the (010) Cd21Se22S surface in P-1, no. 2 was studied in r2SCAN (remark: perhaps lowered by a distortion), where its specific surface energy equals 0.37 J/m^2.
Within r2SCAN, Ti2N (dititanium nitride) in Fd-3m, no. 227 is found to have an atomic volume of 12.3 Å³/atom. Experimentally, Ti2N (I41/amd) has a volume of 12.58 Å³/atom (diffraction).
Within r2SCAN+rVV10, Ca4InBi in Pmc21, no. 26 is found to have a formation energy of -0.70 eV per atom.
Within HSE06, Si6P2S9 in C2 is found to have an atomic volume of 21.1 Å³/atom.
ordered AuIn0.5Ga0.5O2 in P-3m1, no. 164 was studied in HSE06, where its theoretical min. direct gap equals 2.75 eV, its theoretical E_g (with SOC) equals 0.85 eV, its ρ_calc equals 9.98 g/cm^3 and its energy above the convex hull of competing phases equals 82 meV/atom.
Within r2SCAN, Ti24Ge5N21 in P3m1, no. 156 is found to have a magnetic moment per atom of 0.00 Bohr magnetons per atom.
PbSbF7 in P21, no. 4 was studied in HSE06, where its theoretical min. direct gap equals 5.89 eV.
V2O3 in Ia-3 was studied in HSE06, where its theoretical min. direct gap equals 2.22 eV, its ρ_calc equals 4.83 g/cm^3 and its energy above the convex hull of competing phases equals -74 meV/atom. Experimentally, V2O3 (R-3c) has a density of 4.87 g/cm³ (293 K). Experimentally, V2O3 (monoclinic, C2/c) has an optical gap of 0.66 eV (low-temperature insulating phase).